When Mg substituting for Ti in tetragonal SrTiO3 in I4/mcm (1 in 8) is calculated with DFT (PBEsol) (remark: doubtful), the net magnetic moment of the simulation cell (spin only) is 0.220 μ_B and the max. atomic spin moment m_s is 0.028 μ_B. We ran r2SCANh on an arsenic substitutional on selenium (As_{Se}) (next to 3 Ba, 2 Ca and 1 Sr) in ordered Ba0.5Sr0.25Ca0.25Se in P2/m, no. 10 (substituted fraction x = 1/24) and found that its theoretical largest gap near E_F is 1.192 eV, its theoretical E_LUMO − E_HOMO is 1.162 eV and its net magnetic moment of the simulation cell (spin only) is 1 μ_B. We ran AK13 on ordered AgGaSe1.75S0.25 in P1, no. 1 and found that its m_e* is 0.21 m0. When a neutral native nitrogen interstitial (N_{i}) in ordered Hg0.5Zn0.5C2N2Se2 in P1, no. 1 (28 atoms per supercell) is calculated with HSE06 hybrid DFT, the maximum atomic displacement in the host lattice is 0.719 Å. We ran MACE-MPA-0 (machine-learned potential) on nickel iodide (NiI3) in P321, no. 150 and found that its atomic volume is 33 Å^3/atom. When a lead substitutional on silver (Pb_{Ag}) in Sr2AgO2Br in R-3m, no. 166 (substituted fraction x = 1/4) is calculated with CAM-B3LYP, the theoretical E_LUMO − E_HOMO is 3.337 eV, the net magnetic moment of the simulation cell (spin only) is 1 μ_B and the max. atomic spin moment m_s is 0.249 μ_B. When a (110)-oriented surface of Mg-Hf-Ir compound MgHfIr2 in Fm-3m, no. 225 (4.5 Å thick film) is calculated with DFT (PBEsol) (remark: doubtful), the work function φ is 4.4 eV. We ran HISS on a (100)-oriented surface of rubidium lithium fluoride (RbLi2F3) in I4/mmm, no. 139 (9.6 Å thick film) and found that its theoretical minimum direct band gap is 8.537 eV. When Sb2WO6 in C2/m, no. 12 is calculated with HSE06 hybrid DFT, the theoretical E_g is 2.3 eV. In the lab, Sb2WO6 (P-1) shows a band gap of 2.42 eV (nanostructure, UV-vis absorption edge of a suspension). When the V-Pd-Ni-Ag compound V6Pd3NiAg2 in C2/m, no. 12 is calculated with r2SCAN meta-GGA, the E_f is 0.1 eV atom⁻¹. We ran DFT (PBEsol) on a lutetium substitutional on yttrium (Lu_{Y}) in yttrium platinum antimonide (Y2Pt9Sb) in P4/mmm, no. 123 (substituted fraction x = 1/4) and found that its substitutional energy is -0.2 eV. When a neutral Ni vacancy (site 2 of 3) in RuCo2Ni3Al6 in I4mm (24-atom cell) is calculated with HSE06 hybrid DFT, the density of electronic states g(E) within roughly 0.4 eV on either side of the Fermi level is 0.195 states/eV per atom, the DOS spin polarization near E_F is 10.63 %, the net magnetic moment of the simulation cell (spin only) is 5.143 μ_B and the max. atomic spin moment m_s is 1.452 μ_B. We ran TM on a (11-20)-oriented surface of La3P2S in P-3m1, no. 164 (8.4 Å thick film) (remark: doubtful: it includes the strain energy of another functional's geometry) and found that its E_surf is 1.3 J m-2. We ran rVV10 on a neutral Ta vacancy in ScTaO4 in P2/m (24-atom cell, from the pure elements) (remark: doubtful: the cell, or its vacuum, may be too small for this result) and found that its E_form is 13.3 eV. When SnPt3S3Se5 in Pm, no. 6 is calculated with TASK, the theoretical largest gap near E_F is 0.688 eV and the theoretical E_LUMO − E_HOMO is 0.688 eV. When Tl2CdMnF6 in Fm-3m is calculated with PBEsol+DMFT, the highest long-lived on-site d-electron moment in the paramagnetic (PM) phase is 4.900 μ_B and the maximum equal-time d-shell moment is 4.910 μ_B. We ran r2SCAN meta-GGA on a (001)-oriented film of Pd-Ni compound Pd4Ni (approx. thickness: 9 Å, orientation: {100} (parent cubic basis), substitution: Au for outermost Pd) and found that its theoretical E_g is 0.0 eV. We ran r2SCAN meta-GGA on Pd substituting for Cu in TaRhCu4 in F-43m (25% Pd) and found that its density of electronic states g(E) within roughly 0.4 eV on either side of the Fermi level is 0.530 states/eV per atom. We ran DFT (PBEsol) on a (11-20)-oriented surface of Fr2HCl in R-3m, no. 166 (14.2 Å thick film) and found that its ionization potential (IP) is 3.5 eV. When Au substituting for Zn (site 2 of 2) in ScZn2BiO6 in R3 (1 in 8) is calculated with DD-PBE0 (remark: doubtful: the run may have ended in a false, metastable or unconverged electronic or spin state), the theoretical largest gap near E_F is 1.015 eV and the theoretical E_LUMO − E_HOMO is 0.000 eV. We ran HSE06 hybrid DFT on palladium aluminum silicide (PdAl4Si) in R-3m, no. 166 (remark: doubtful: it includes the strain energy of another functional's geometry) and found that its E_f is -0.4 eV atom⁻¹. When InSb3STe5 in Cm, no. 8 is calculated with HSE06+D3, the theoretical E_g is 0.6 eV. We ran SOGGA on a neutral Ir vacancy in IrCu7 in Fm-3m (32-atom cell, Cu-rich) (remark: doubtful: it includes the strain energy of another functional's geometry) and found that its E_form is 2.2 eV. We ran DFT-LDA on a lithium substitutional on selenium (Li_{Se}) (site 1 of 2) in 3R-indium monoselenide (substituted fraction x = 1/14) (remark: doubtful) and found that its net magnetic moment of the simulation cell (spin only) is 0.000 μ_B and its max. atomic spin moment m_s is 0.000 μ_B. When Ag substituting for Pd in V6PdSb in Pm-3 (1 in 4) is calculated with DFT (PBEsol), the cell length a is 4.827 Å, the average of the 12 shortest interatomic distances from the doping site is 2.708 Å and the change in average atomic volume is 0.399 %. We ran r2SCAN meta-GGA on Cu2In2Se3S in C2 and found that its bulk modulus is 64 GPa. When a niobium substitutional on molybdenum (Nb_{Mo}) (site 2 of 2) in barium molybdenum oxide (Ba3MoO6) in R-3, no. 148 (substituted fraction x = 1/4) is calculated with r2SCAN+rVV10, the theoretical largest gap near E_F is 2.775 eV and the theoretical E_LUMO − E_HOMO is 0.000 eV. We ran r2SCAN meta-GGA on barium calcium bismuth fluoride (Ba2Ca4Bi3F2) in I4/mmm, no. 139 and found that its density of electronic states g(E) within roughly 0.4 eV on either side of the Fermi level is 0.528 states/eV per atom. We ran r2SCAN+D3(BJ) on a nanosheet of NaOsOCl4 in C2/m, no. 12 (2 monolayers) (remark: doubtful) and found that its work function φ is 7.1 eV. When the (100) surface of LaPt3Sb in I4mm (10.4 Å film) is calculated with DFT (PBEsol), the work function φ is 3.8 eV. When Cu3Au-type MnNi3 is calculated with r2SCAN meta-GGA, the density of electronic states g(E) within roughly 0.2 eV on either side of the Fermi level is 0.475 states/eV per atom, the ⟨v_F⟩ is 4.205 10⁵ m/s, the DOS spin polarization near E_F is -30.10 % and the max. atomic spin moment m_s is 3.615 μ_B. As measured, it has an ordered moment of 3.2 μB (for Mn, ordered alloy). We ran HSE06 hybrid DFT on a (11-20)-oriented film of tantalum cobalt nickel silicide (TaCo2NiSi5) (thickness ≈ 8 Å, indices referred to the ordered cell) (remark: doubtful: this k-mesh is coarse for a metal) and found that its work function φ is 4.8 eV.